bcc W, (111) face, film 4.6 angstroms in thickness
functional: GGA-PBE
remark: doubtful
N(E) within ~0.2 eV of E_F: 0.594 states/eV per atom

Nb2W2S3Se5 (P3m1, No. 156), neutral Se antisite on the S site (site 3 of 3), periodic cell with 36 atoms
functional: GFN1-xTB (tight binding)
N(E) within ~0.4 eV of E_F: 0.545 states/eV per atom

Be2SiGeAs4 (I-4, No. 82), substitutional Sb on the Si site, 1 out of 5
functional: PBE0
remark: doubtful
net spin magnetic moment per cell: 0.002 Bohr magnetons
highest spin magnetic moment among all atomic sites: 0.000 Bohr magnetons

Ga5AlN6 (P31m, No. 157), (10-10) face, film 4.8 angstroms in thickness
functional: r²SCAN
VBM depth below vacuum: 5.73 eV

Sn2Ge3S2Te3 (Cm, No. 8)
functional: GLLB-SC
calculated electronic band gap: 0.47 eV

CsRbCu2O4 (Amm2, No. 38), (010) face, film 5.1 angstroms in thickness
functional: rSCAN
calculated lowest direct band-gap energy E_dir: 1.547 eV

Si3CGe2 (Imm2), (100) surface, 7.2 Å film
functional: MS2
E_vac − E_CBM: 4.74 eV

Li2MgMn3O8 (R-3m)
functional: GGA-PBE
calculated largest gap near E_F: 0.977 eV
calculated energy gap between occupied and unoccupied states: 0.977 eV

TaNb4N5 (P-6m2, No. 187), neutral Ta monovacancy, periodic cell with 40 atoms
functional: GGA-PBEsol
N(E) within ~0.4 eV of E_F: 0.222 states/eV per atom

HfScW2VMo (Cm, No. 8)
functional: PET-MAD-S 1.6 (machine-learned potential)
bulk modulus K: 162 GPa

V2RuCoGe2 (Pmn2_1, No. 31)
functional: GGA-PBEsol
formation enthalpy: -0.28 eV atom⁻¹

Mg3GaAlO6 (R3m), neutral Ga vacancy, 44-atom cell
functional: r²SCAN
mean outward NN displacement Δr around the defect: 0.109 Å
max. displacement of host atoms: 0.365 Å

Cd3ZnSe4 (Cm, No. 8), (010) face, film 8.4 angstroms in thickness
functional: HSE06@PBE
calculated electronic band gap: 2.49 eV

beta-MnO2 (P42/mnm), (100) surface, 11.1 Å film
functional: PW91
remark: not the ground state
electron work function: 6.79 eV
experiment: MnO2 (β, P42/mnm): work function 5.38 eV (pyrolytic, n-type, high vacuum after heat treatment)

GaSn (I-4m2, No. 119), substitutional Al on the Sn site, 1 out of 16
functional: r²SCAN
N(E) within ~0.4 eV of E_F: 0.509 states/eV per atom

ZrS2, neutral Zr monovacancy in a sheet, periodic cell with 36 atoms
functional: DFT-LDA
z_max − z_min of the atomic positions: 3.937 Å
mean outward NN displacement Δr around the defect: -0.305 Å
max. displacement of host atoms: 0.780 Å

K2SiF6, (110) film, about 12 Å thick, with Br for the outermost F
functional: DFT-LDA
calculated lowest direct band-gap energy E_dir: 1.410 eV

Zn2SeTe (P3m1, No. 156), (11-20) face, film 8.4 angstroms in thickness
functional: HSE06@PBE
VBM depth below vacuum: 6.04 eV

V2AlC MAX phase, substitutional Ga on the Al site, 1 out of 8
functional: GGA-PBEsol
energy of substitution: -0.06 eV

GeSb2Se2Te2 (R3m, No. 160), two-dimensional (2D) nanosheet, N = 2 layers
functional: rev-vdW-DF2
remark: doubtful
E_vac − E_CBM: 4.75 eV

fluorite-type PtAl2
functional: PW91
cell volume per atom: 17.8 Å^3/atom
experiment: volume 17.20 Å³/atom (diffraction)

PdPtCl4 (Pc, No. 7), two-dimensional (2D) nanosheet, thickness 1 layer
functional: PBE+D3(BJ)
calculated electronic band gap: 1.25 eV

Ta2O5 (Cmmm, No. 65), (010) face, film 19.7 angstroms in thickness
functional: GGA-PBEsol
VBM depth below vacuum: 5.67 eV

CsRbO (I-4m2, No. 119), neutral Cs monovacancy, 24-atom supercell at -0.5% (001) epitaxial strain
functional: GGA-PBEsol
mean outward NN displacement Δr around the defect: 0.093 Å
max. displacement of host atoms: 0.389 Å

MgSnGe4O6, two-dimensional (2D) nanosheet
functional: HSE
calculated electronic band gap: 3.45 eV

BaCd2SbBi (P3m1, No. 156)
functional: GGA-PBE
lattice constant a: 4.933 Å
cell parameter along the c axis: 8.220 Å
crystallographic density D_x: 6.642 g/cm^3
mean nearest-neighbour (NN) spacing: 3.094 Å
shortest interatomic distance: 2.969 Å

Na2AgBi3S6 (P-1, No. 2), substitutional Sb on the Bi site (site 2 of 2), 1 out of 6
functional: GGA-PBE
lattice constant a: 4.040 Å
b lattice parameter: 7.120 Å
cell parameter along the c axis: 10.66 Å
average distance from the dopant site to its 6 nearest neighbors: 2.792 Å
relative change in volume per atom: -0.737 %

Nb2AsP (Imm2, No. 44), (010) face, film 10.1 angstroms in thickness
functional: DFT-LDA
surface formation energy: 2.88 J/m^2

Ca3S2Se (P-6m2, No. 187)
functional: PET-OMat-S (machine-learned potential)
Hill shear modulus: 31.86 GPa
E_Hill: 79.60 GPa
elastic stiffness coefficient c11: 94.37 GPa
elastic stiffness coefficient c12: 32.90 GPa
elastic stiffness coefficient c13: 26.63 GPa
elastic stiffness coefficient c33: 116.2 GPa

TiAl4 (C2/m, No. 12), (100) face, film 7.2 angstroms in thickness
functional: DFT-LDA
remark: doubtful: it includes the strain energy of another functional's geometry
surface formation energy: 1.62 J/m^2

VNbSe4 (Cmmm, No. 65)
functional: GGA-PBEsol
formation enthalpy: -0.62 eV atom⁻¹

NbPt2Al3 (Pmc2_1, No. 26), (110) face, film 7.4 angstroms in thickness
functional: r²SCAN
calculated electronic band gap: 0.00 eV